First-principles data

Formula, Symmetry, System, Functional, Result, experiment
TlHg3, Cmcm, -, DFT-r2SCAN, average volume per atom 28.0 Å^3/atom, TlHg3 (Pm-3m): volume = 24.72 Å³/atom (diffraction)
tetragonal As2O5, -, -, DD-r2SCANH with spin-orbit coupling, calculated electronic band gap 5.31 eV, -
Hf2NiCaO7, Cmcm, -, r2SCAN+rVV10, magnetization M 0.00 Bohr magnetons per atom, -
CuZrSi2, P4/nmm, -, DFT-r2SCAN, rigidity modulus 93 GPa; elastic modulus 227 GPa, -
Ti4N5(0 0 1) surface, P-1, -, DFT-r2SCAN, γ_surf 1.28 J/m2, -
rhombohedral C60 polymer (C), R-3m, (10-14) surface, r2SCAN+rVV10, depth of the conduction band minimum below the vacuum level in semilocal DFT 4.45 eV; semi-local DFT ionization potential (IP) 5.24 eV, "C (diamond, Fd-3m): electron affinity = -1.3 eV (hydrogen-terminated surface); C60 (fullerite, Fm-3m): ionisation energy = 6.1 eV (UPS and inverse photoemission)"
MgHfZr4N6, R-3m, (10-14) surface, DFT-r2SCAN, electron work function 2.91 eV, -
InAlP2, I-42d, -, DFT-r2SCAN, theoretical density 3.70 g/cm^3; energy relative to the most stable decomposition products 0 meV atom⁻¹; E_coh 3.76 eV/atom, -
PtK3O4, C2/m, -, DFT-r2SCAN, first-stage gravimetric O2 release capacity 2.1 %, -
Mg2SrBa5Si4O16, P2/c, -, DFT-r2SCAN, formation energy -3.21 eV/atom, -
InBi3Te6(11-20) surface, R3m, -, r2SCAN+rVV10, γ_surf 0.53 J/m2, -
Pd2Zr3LiN, Fd-3m, -, DFT-r2SCAN, surface energy γ of the lowest-energy face in its most stable termination 1.08 J/m2; WF of the most easily formed facet in its most stable termination 2.98 eV, -
Zn2PtMg, I4/mmm, -, DFT-r2SCAN, calculated electronic band gap 0.00 eV, -
Nb2Ti3N6, Cmmm, -, DFT-r2SCAN, magnetization M 0.00 Bohr magnetons per atom, -
Ag3LiO4, P2/m, -, DFT-r2SCAN, elastic modulus 38 GPa, -
Cs2LiSbBr6, Fm-3m, -, "the study of doping limits (r2SCAN+rVV10, against HSE06's band edges)", n-type Fermi-level limit below E_C 1.81 eV, -
GaAsSe, P3m1, -, DFT-r2SCAN, average volume per atom 26.4 Å^3/atom, -
Sr3SiN3, R-3, -, DFT-r2SCAN, average volume per atom 18.1 Å^3/atom, -
V15HfO40, I4, -, r2SCAN+U, calculated electronic band gap 1.03 eV, -
AgCsTe, Pmma, -, DFT-r2SCAN, compression modulus 13 GPa, -
Mo3Li2S4, R-3, -, DFT-r2SCAN, compression modulus 72 GPa, -
PdSrO3, Cmcm, -, DFT-r2SCAN, average volume per atom 12.3 Å^3/atom, -
Hg24Mg7GdSbTe31, R3m, -, r2SCAN+rVV10, formation energy -0.37 eV/atom, -
Cu2Ba3O5, Immm, -, DFT-r2SCAN, largest atom-resolved magnetic moment 0.44 μ_B; net magnetization 0.00 T; magnetic energy difference ΔE = E_other − E_FM (lowest-energy other order) -70 meV per magnetic atom, -